According to HSE12s, Al₂CTi₆ (P-62m) (keeping the Ti₆Ga₂C lattice) has a theoretical band gap of 0.00 eV.
According to HSE06 hybrid DFT, half-Heusler YPdSb (F-43m) (-2.4% biaxial strain in the (001) plane) has a theoretical band gap of 0.35 eV.
According to DFT (PBEsol), W5Cr (P4/mmm) has a theoretical band gap of 0.00 eV.
At the WC level, ordered RbVBr₁.₅Cl₁.₅ (Pm) (remark: not the ground state) shows a theoretical band gap of 0.32 eV.
At the DFT (PBEsol) level, ordered K₀.₅Li₀.₅BeSb (P-3m1) (keeping the KLiBe₂As₂ lattice) shows a theoretical band gap of 0.00 eV.
According to DFT (PBEsol), Ga2Te5 (I4/m) (+1.2% shear strain between [001] and [110]) has a theoretical band gap of 0.75 eV. In the lab, Ga2Te5 (I4/m) shows a smallest direct gap of 1.36 eV (film, optical absorption corrected for scattering).
According to DFT (PBEsol), IrLiO₆Rb₂ (Fm-3m) has a theoretical band gap of 0.19 eV.
At the revPBE0 level, BaBi₂Sr₂ (P-3m1) (keeping the BaSr₂Sb₂ lattice) shows a theoretical band gap of 2.11 eV.
At the HSE06 hybrid DFT level, α-SnS (Pnma) shows a theoretical band gap of 1.36 eV. In experiments on SnS (Pnma), the band gap is 1.1 eV (orthorhombic, approximate).
At the AM05 level, CN₂Zn (R-3m) shows a theoretical band gap of 2.21 eV. Experimentally, CN2Zn (I-42d) has a band gap of 4.32 eV (indirect gap).
According to HSE06 hybrid DFT, BaO₈TiV₂ (C2/m) has a theoretical band gap of 3.88 eV.
According to HISS, NSnTi₂ (R-3m) has a theoretical band gap of 0.00 eV.
At the HSE06 hybrid DFT level, MoTlOCl4 (C2) (+1.5% biaxial strain in the (100) plane, other dimensions held) shows a theoretical band gap of 1.90 eV.
At the PBEsol+DMFT level, AlCoNbNi (F-43m) (at 3 gigapascals) shows a theoretical band gap of 0.00 eV.
At the r2SCAN+rVV10 level, Br₂CaZn (R-3m) (keeping the CaHgBr₂ lattice) shows a theoretical band gap of 2.36 eV.
At the HSE06 hybrid DFT level, O₈Si₃Ti (C2/m) shows a theoretical band gap of 3.59 eV.
According to HSE06 hybrid DFT, FeNiPt₂ (P4/mmm) has a theoretical band gap of 0.00 eV.
At the HSE06 hybrid DFT level, TiVGe4 (F222) shows a theoretical band gap of 0.00 eV.
At the DD-r2SCANH level, O₃PdTe (P2₁/m) shows a theoretical band gap of 2.29 eV.
According to vdW-DF-cx, ordered AgHgScTe₀.₅S₂.₅ (P1) has a theoretical band gap of 0.90 eV.
At the HSE06 hybrid DFT level, Al₃AsGa₅N₇ (P3m1) shows a theoretical band gap of 0.00 eV.
According to DFT-LDA, Sc3InN4 (I4/mmm) (+1% uniaxial strain along [001]) has a theoretical band gap of 0.53 eV.
According to r2SCAN0, Ge₄Hf₄NiPt₃ (R3m) has a theoretical band gap of 1.81 eV.
At the HSE06 hybrid DFT level, AgCuHf₂ (P4/mmm) shows a theoretical band gap of 0.00 eV.